Calculated properties

We ran r2SCAN on La4SeS3O4 in Cm, monoclinic (at 2 GPa) and found that its average electron effective mass is 0.55 m₀.
When Zr2TiCo3Cu6 in Cmcm is calculated with HSE06, the average DOS within approximately ±0.4 eV of the Fermi level is 0.264 states/eV per atom.
We ran DD-RSH-CAM on CsHBr2 in I4/mcm, tetragonal and found that its calculated band gap Eg is 7.44 eV.
We ran RPA@r2SCAN on the tungsten aluminum oxide WAlO4 in Cmmm, orthorhombic and found that its E_f is -2.61 eV/atom.
When Cd5Zn2Se3Te4 in Imm2, orthorhombic is calculated with PBEsol, the average volume per atom is 23.9 Å3/atom.
Experimentally, unstrained Tl3AsSe3 (R3m) has a volume of 28.50 Å³/atom (diffraction). We ran PBEsol on Tl3AsSe3 (thallium arsenic selenide) in R3m, rhombohedral (+0.75% uniaxial strain along [1-100]) and found that its average volume per atom is 27.9 Å3/atom.
We ran HSE06 on Ir7NiGe4 in C2/m and found that its average DOS within approximately ±0.4 eV of the Fermi level is 0.382 states/eV per atom.
When MoTlOF2 in P4/mmm, tetragonal is calculated with r2SCAN (remark: doubtful), the largest local magnetic moment (spin contribution) is 0.912 Bohr magnetons.
When HfSnS2Te2 in P-3m1, trigonal (+1% biaxial strain in the (0001) plane) is calculated with r2SCAN-L, the average DOS within approximately ±0.2 eV of the Fermi level is 0.167 states/eV per atom.
We ran r2SCAN+D3(BJ)-ATM on C10H8Cl2AgI2N2 in P-1 (-1.2% biaxial strain in the (001) plane) and found that its average volume per atom is 13.6 Å3/atom.
When GaVO4 in Cmcm is calculated with MACE-MPA-0 (machine-learned potential), the bulk modulus is 87 GPa.
We ran PET-OMat-S (machine-learned potential) on Ag2SnSbTe4 in P2/m, monoclinic and found that its average volume per atom is 28.5 Å3/atom.